sphalerite-type CdSe (uniaxial strain ε = -1.5% along [110]) was studied in PBE0, where its minimum optical phonon frequency ω_min at the Γ point (imaginary modes negative) equals 163.5 cm⁻¹.
Within rVV10, Hf2SnS3Se3 (P3m1) (-1.5% biaxial strain in the (0001) plane) is found to have a cell volume per atom of 24.0 Å^3/atom.
Within LDA, NbZrAg (#107) is found to have a formation energy of 0.03 eV per atom.
Within GGA-PBEsol, Sn4Si5Ge (#44) is found to have a formation energy of 0.13 eV per atom.
Within GGA-PBEsol, MoRu2Si (#123) is found to have a D(E) averaged from about 0.2 eV below to about 0.2 eV above E_F of 0.596 states/eV per atom, an average band velocity magnitude at E_F of 5.199 10⁵ m/s, a Voigt–Reuss–Hill shear modulus of 149.2 GPa, a VRH Young's modulus of 383.7 GPa, an elastic stiffness constant C11 of 533.5 GPa and an elastic stiffness constant C12 of 134.5 GPa.
NbO (#221) was studied in LDA, where its cell volume per atom equals 12.1 Å^3/atom. Experimentally, it has a volume of 12.44 Å³/atom (diffraction).
MgPbSn4SeS5 (#6) was studied in GGA-PBEsol, where its maximum phonon frequency at Γ (simulation cell) equals 245.8 cm⁻¹.
CaMgSe2 (#166) was studied in r²SCAN (remark: without LO-TO splitting), where its highest-frequency Γ mode without LO–TO splitting equals 290 cm⁻¹.
Mg2LaScMn4Al2 (#21) was studied in r²SCAN+SOC, where its D(E) averaged from about 0.4 eV below to about 0.4 eV above E_F equals 0.776 states/eV per atom, its largest on-site spin moment equals 2.307 μ_B and its maximum absolute m_orb over all atomic sites equals 0.007 μ_B.
Mg2ZnO3 (#9) (-2.4% equibiaxial strain in (001)) was studied in rigid-ion Morse (force field), where its cell volume per atom equals 11.6 Å^3/atom.
Within GGA-PBEsol, PbO (#136) is found to have a calculated band gap of 0.00 eV. Measurements on PbO (α, P4/nmm) find a band gap of 1.96 eV (direct).
Cd5MgSTe5 (#156) was studied in PET-OMat-S (machine-learned potential), where its cell volume per atom equals 34.3 Å^3/atom.
RbKHgP (#186) was studied in HSE, where its formation energy equals -0.09 eV per atom.
Within SevenNet-l3i5 (machine-learned potential), Mn3FeNi2 (#123) (+3% equibiaxial strain in (110)) (remark: without LO-TO splitting) is found to have a highest-frequency Γ mode without LO–TO splitting of 268 cm⁻¹.
Within HSE, Cs2ThPbSeS3 (#6) is found to have a cell volume per atom of 33.1 Å^3/atom.
Ag2InGaTe4 (#82) (external pressure of 8 GPa) was studied in GGA-PBEsol, where its minimum optical phonon frequency ω_min at the Γ point (imaginary modes negative) equals -25.55 cm⁻¹.